First-principles data

formula	symmetry	case	method	remark	highest phonon wavenumber at q = 0 (without LO–TO splitting) [cm^-1]	experiment
quartz (silicon(IV) oxide)	P3121, trigonal	-	DFT (PBEsol)	without LO-TO splitting	1140	highest zone-centre phonon 1157 cm⁻¹ (1.5 K, infrared reflectivity fit)
HfSiS4	I41/amd	-	DFT (PBEsol)	without LO-TO splitting	580	-
zincblende zinc monoxide	-	+3% isotropic strain within the (111) plane	DFT (PBEsol)	without LO-TO splitting	363	ZnO (P63mc): highest zone-centre phonon 552 cm⁻¹ (the silent B1 mode, at 10 K, by inelastic neutron scattering, on a single crystal)
Ga3P2Sb	Imm2	-	DFT (PBEsol)	without LO-TO splitting	362	Ga3P2Sb (alloy, F-43m): highest zone-centre phonon 335 cm⁻¹ (film, Raman scattering)
2H-LiNbS2	P63/mmc, hexagonal	uniaxially strained by -0.5% along [0001]	DFT (PBEsol)	without LO-TO splitting	473	-
ZnIn2Se4	I-4	-	DFT (PBEsol)	without LO-TO splitting	216	-
Al2PSb	P-4m2	+2.4% uniaxial strain along [110]	DFT (PBEsol)	without LO-TO splitting	378	-
AlBNP	P3m1, trigonal	uniaxially strained by -1.5% along [1-100]	DFT (PBE)	without LO-TO splitting	832	-
NbVN2	P-6m2	-	PET-OMAD-S (machine-learned potential)	without LO-TO splitting	638	-
B2AsSb	P-4m2	+3.6% biaxial strain in the (001) plane	PBE+D4	without LO-TO splitting	636	-
InAuAgSb	P3m1, trigonal	-	r2SCAN meta-GGA	without LO-TO splitting	167	-
Al2NP	P3m1, trigonal	-	DFT (PBE)	without LO-TO splitting	634	-
A15 Ta3Au	-	-	PET-MAD-S 1.6 (machine-learned potential)	without LO-TO splitting	236	-
MgZn2O3	I-4m2, tetragonal	-	DFT (PBEsol)	without LO-TO splitting	579	-
xenotime-type lutetium orthoarsenate	-	-	DFT (PBEsol)	without LO-TO splitting	867	highest zone-centre phonon 905 cm⁻¹ (polarised Raman)
BeZnSe2	P3m1, trigonal	-	PET-MAD-S 1.6 (machine-learned potential)	without LO-TO splitting	511	-
D022 titanium trialuminide	-	+0.75% isotropic strain within the (001) plane	DFT-LDA	without LO-TO splitting	343	-
α-elemental tin	Fd-3m, cubic	at 2 gigapascals	DFT (PBEsol)	without LO-TO splitting	193	Sn (diamond cubic (alpha-Sn), Fd-3m): highest zone-centre phonon 198 cm⁻¹ (film, 300 K, Raman spectroscopy)
antifluorite disodium selenide	-	-	DFT (PBEsol)	without LO-TO splitting	179	-
β-brass (CuZn)	-	+2% isotropic strain within the (111) plane	r2SCAN meta-GGA	without LO-TO splitting	215	-
rocksalt tin monoarsenide	Fm-3m, cubic	-	DFT (PBE)	without LO-TO splitting	82	-
ordered Cd0.25Zn0.75O	Cm, monoclinic	-	PET-OMAD-S (machine-learned potential)	without LO-TO splitting	527	-
Si3HfCN3	P4mm	-	DFT (PBEsol)	without LO-TO splitting	860	-
NaN3	R-3m	-	DFT (PBEsol)	without LO-TO splitting	2251	-